* hafnium zirconium sulfide (HfZr2S) (space group P4_2/n, tetragonal): r2SCAN mean atomic volume 19.1 Å^3/atom
* Ga2CdCaBaGeO8 (space group Pc, monoclinic): r2SCAN mean atomic volume 14.5 Å^3/atom
* ilmenite-type TiSnO3 (space group R-3): r2SCAN incompressibility 32 GPa; vs expt.: bulk modulus = 23 GPa (synchrotron powder diffraction in a diamond anvil cell to 19 GPa)
* sodium titanium oxide (NaTi5O4) (space group P-3m1, trigonal): r²SCAN+rVV10 theoretical density 4.78 g/cc, energy above the convex hull of competing phases 27 meV per atom, E_coh per atom 6.02 eV per atom, electronic density of states at the Fermi level N(E_F) 0.21 per eV per atom